{"compound": "LuAgTl", "space_group": "P-62m", "method": "r2SCAN", "cell volume per atom [Å3/atom]": 23}
{"compound": "Zn3Ni2Ca12", "space_group": "I4/mmm", "method": "r2SCAN", "cell volume per atom [Å3/atom]": 30}
{"compound": "HgHf", "space_group": "I41/amd", "method": "r2SCAN", "cell volume per atom [Å3/atom]": 21}
{"compound": "Hf3GeO8", "space_group": "P2/c", "method": "HSE06", "cell volume per atom [Å3/atom]": 11}
{"compound": "TiLaCsO4", "space_group": "P4/nmm", "method": "PBE", "cell volume per atom [Å3/atom]": 17}
{"compound": "Mg2SiC2", "space_group": "Ibam", "method": "HSEsol", "cell volume per atom [Å3/atom]": 12}
{"compound": "In2GeTe4", "space_group": "R-3m", "method": "r2SCAN+rVV10", "cell volume per atom [Å3/atom]": 30}
{"compound": "HfCuTlS3", "space_group": "Cmcm", "method": "r2SCAN+rVV10", "cell volume per atom [Å3/atom]": 21}
{"compound": "wurtz-stannite SnCdLi2S4", "method": "HSEsol", "cell volume per atom [Å3/atom]": 22, "measured": "volume 22.48 Å³/atom (296 K, diffraction)"}
{"compound": "InNaS2", "space_group": "R-3m", "method": "r2SCANh", "cell volume per atom [Å3/atom]": 21, "measured": "volume 20.76 Å³/atom (diffraction)"}
{"compound": "HfLuO3F", "space_group": "Pc", "method": "HSE06", "cell volume per atom [Å3/atom]": 12}
{"compound": "Eu2CrO4", "space_group": "I4/mmm", "method": "r2SCAN", "cell volume per atom [Å3/atom]": 13}
{"compound": "OsIrO4", "space_group": "Pmmm", "method": "PBEsol", "cell volume per atom [Å3/atom]": 11}
{"compound": "SbBr2F", "space_group": "Ama2", "method": "r2SCAN+D4", "cell volume per atom [Å3/atom]": 29}
{"compound": "LiTlCoS2", "space_group": "I-4m2", "method": "r2SCAN", "cell volume per atom [Å3/atom]": 20}
{"compound": "rutile (titania)", "system": "without spin polarization", "method": "PBE", "cell volume per atom [Å3/atom]": 11, "measured": "TiO2 (P42/mnm): volume 10.39 Å³/atom (300 K, diffraction)"}